First-principles data

When Ca3Mg2Al (Cmmm, orthorhombic) is calculated with r²SCAN, the atomic volume is 29.1 A^3/atom.
When Rb10Te4Se (I4/m, tetragonal) is calculated with r2SCAN+rVV10, the atomic volume is 49.0 A^3/atom.
When BaPuO4 (Pbcm, orthorhombic) is calculated with r²SCAN, the atomic volume is 15.8 A^3/atom.
When WO(Se2O5)(SeO3) (Cc, monoclinic) is calculated with r2SCAN+rVV10, the atomic volume is 14.3 A^3/atom.
We ran r²SCAN on Co2IrGa (F-43m, cubic) and found that its atomic volume is 12.6 A^3/atom.
When Na3Sc3CrSe8 (R-3m, rhombohedral) is calculated with r²SCAN, the atomic volume is 23.7 A^3/atom.
We ran r2SCAN+U on V2O3 (Pbca) and found that its atomic volume is 10.0 A^3/atom. Experimentally, V2O3 (R-3c) has a volume of 9.86 Å³/atom (diffraction).
When LaNiIrSnP (P4/nmm, tetragonal) is calculated with r²SCAN, the atomic volume is 18.7 A^3/atom.
When NbAsSe3 (Pnma, orthorhombic) is calculated with r2SCAN+rVV10, the atomic volume is 25.0 A^3/atom.
We ran r2SCAN+rVV10 on Y3As2 (P-3m1, trigonal) and found that its atomic volume is 27.3 A^3/atom.
We ran r²SCAN on SrMg3Pd (Pm-3m, cubic) and found that its atomic volume is 26.6 A^3/atom.
When CuMn2(PO4)3 (P-1) is calculated with r2SCAN+U, the atomic volume is 11.5 A^3/atom.
We ran r²SCAN on Ba5Re3O15F (P6_3cm, hexagonal) and found that its atomic volume is 16.8 A^3/atom.
We ran r²SCAN on Nb4SnB3 (P6_3/mmc, hexagonal) and found that its atomic volume is 14.3 A^3/atom.
When Hg2Ru2O7 (Fd-3m, cubic) is calculated with r²SCAN, the atomic volume is 12.2 A^3/atom. When it is measured, the volume is 12.06 Å³/atom (293 K, diffraction).
We ran r2SCAN+rVV10 on Sr2BiS4 (Pbam, orthorhombic) and found that its atomic volume is 26.3 A^3/atom.
When HfTa2Ga2 (P4/mbm) is calculated with r²SCAN, the atomic volume is 17.2 A^3/atom.
We ran r2SCAN+rVV10 on NiInHfTe3 (P2_1/m, monoclinic) and found that its atomic volume is 27.0 A^3/atom.
We ran r²SCAN on BaCu2GaSn (P4/nmm, tetragonal) and found that its atomic volume is 22.0 A^3/atom.
We ran r²SCAN on WSi (P2_13, cubic) and found that its atomic volume is 14.3 A^3/atom.
When Sr(O2)Br2 (C2/m, monoclinic) is calculated with r2SCAN+rVV10, the atomic volume is 29.9 A^3/atom.
When Ca2Pd4InSn (P-3m1, trigonal) is calculated with r²SCAN, the atomic volume is 20.7 A^3/atom.
When SrAgP (P-6m2, hexagonal) is calculated with r²SCAN, the atomic volume is 23.6 A^3/atom. As measured, SrAgP (P63/mmc) has a volume of 23.09 Å³/atom (diffraction).
When C18H30N12NiO8S6 (P-1, triclinic) is calculated with r2SCAN+rVV10, the atomic volume is 9.9 A^3/atom.
We ran r²SCAN on UCr2Al20 (Fd-3m, cubic) and found that its atomic volume is 16.0 A^3/atom.
We ran r²SCAN on Pt5Ga (Cmmm) and found that its atomic volume is 15.1 A^3/atom.
When Lu3SnC (Pm-3m) is calculated with r²SCAN, the atomic volume is 21.1 A^3/atom.
We ran r²SCAN on Ta14WFe (Cmmm, orthorhombic) and found that its atomic volume is 17.5 A^3/atom.
We ran r2SCAN+rVV10 on Ba2AgPaS5 (Cmc21) and found that its atomic volume is 26.4 A^3/atom.
We ran r²SCAN on Na3DyTm2S6 (C2/m, monoclinic) and found that its atomic volume is 22.1 A^3/atom.
We ran r²SCAN on NiAlAm3S7 (P6_3, hexagonal) and found that its atomic volume is 21.4 A^3/atom.
When Ba4Mg3Ga2 (C2/m) is calculated with r²SCAN, the atomic volume is 36.4 A^3/atom.